First-principles data

intermetallic Ti4Ru3Cu (Pmmm); BEEF-vdW; density of states within about 0.4 eV of the Fermi level 0.631 states/eV per atom
Cd5PbS3Se3 (P3m1); SevenNet-l3i5 (machine-learned potential); lowest optical phonon at the zone centre (negative if imaginary) 10.71 cm⁻¹
La2Li3AlGe4 (lanthanum lithium aluminum germanide) (P-4m2); PBEsol+D3 (remark: doubtful: it includes the strain energy of another functional's geometry); formation energy -0.7 eV/atom
Pt2 S2 Se4 Zr1 (Cm); PET-OMat-S+D3(BJ) (machine-learned potential); lowest optical phonon at the zone centre (negative if imaginary) 44.76 cm⁻¹
ZrTiMo2Si2 (zirconium titanium molybdenum silicide) (Pmn21), constrained to the HfZrMo2Si2 lattice; MS0; theoretical band gap 0.0 eV
TiMo2TaS8 (titanium molybdenum tantalum sulfide) (P-6m2); GGA-PBEsol; density of states within about 0.4 eV of the Fermi level 0.305 states/eV per atom
Au1 K1 O8 S2 (P-1); HSE (remark: doubtful: two programs disagree under PBEsol); lattice constant b 5.227 Å; lattice constant c 8.976 Å; mean distance from the K site to its 12 nearest neighbours 3.129 Å
Mn2Zn2N (P4/mmm); WC; density of states within about 0.2 eV of the Fermi level 0.633 states/eV per atom; spin polarisation near the Fermi level -32.17 %; largest spin moment on one atom 3.270 μB; magnetocrystalline anisotropy (positive for an easy axis) 0.072 meV/atom; magnetocrystalline anisotropy per volume (positive for an easy axis) 0.951 MJ/m³; orbital moment of the most magnetic element 0.029 μB
Ni1 Sb1 Sn1 (R-3m), ε_biax = -1.5% in the (0001) plane; r²SCAN; strain normal to the (0001) plane 2.900 %
KH2I (P21/m); rev-vdW-DF2; volume 31 Å³/atom
PdGe2 (Cmce), +3% uniaxial strain along [001]; CHGNet 0.3.0 (machine-learned potential); volume 18 Å³/atom
Sc2Te3 (scandium telluride) (Fddd), [100], [001] shear strain component = +1.2%; SCAN0; theoretical band gap 1.5 eV
intermetallic WRhPtPd (P4mm); PET-OMat-S (machine-learned potential); formation energy -0.2 eV/atom
TlCu3Se2 (thallium copper selenide) (C2/m); HSE; theoretical band gap 0.9 eV
CsAgO2 (cesium silver oxide) (Pmmm); HSE; electron effective mass 0.91 m_e
Nb5Si3 (niobium silicide) (I4/mcm); MACE-MPA-0 (machine-learned potential); volume 16 Å³/atom [expt.: volume = 16.03 Å³/atom (diffraction)]
intermetallic SrMg2Li6 (Immm); MACE-MPA-0 (machine-learned potential) (remark: without LO-TO splitting); highest zone-center phonon 358 cm-1
PbHg3SSe3 (P3m1), -4.5% biaxial strain in the (0001) plane, other dimensions held; HSE; mean distance to the nearest neighbour 2.605 Å; shortest distance from Pb to its first shell of neighbours 2.828 Å; longest distance from Pb to its first shell of neighbours 2.965 Å
RbCuCoTe2 (rubidium copper cobalt telluride) (I-4m2), constrained to the RbCuMnTe2 lattice; MS-PBEl; magnetic moment 0.6 μB/atom
LiLuS2 (lithium lutetium sulfide) (R-3m), ε_biax = -4.5% in the (0001) plane; HSE; strain normal to the (0001) plane 2.339 %
intermetallic AgSn (P6/mmm); vdW-DF-cx (remark: doubtful); density of states within about 0.2 eV of the Fermi level 0.426 states/eV per atom
Hg3SeTe2 (I-4m2); DFT-LDA; volume 32 Å³/atom
intermetallic VFeCoGa (F-43m), [001] axis strained uniaxially by -0.8%; SevenNet-l3i5 (machine-learned potential); volume 12 Å³/atom
Ba3Bi2O7 (barium bismuth oxide) (I4/mmm), ε_biax = +1% in the (001) plane; MACE-MPA-0 (machine-learned potential); energy relative to the unstrained cell 2.017 meV/atom; mean in-plane stress, positive in tension 1.731 GPa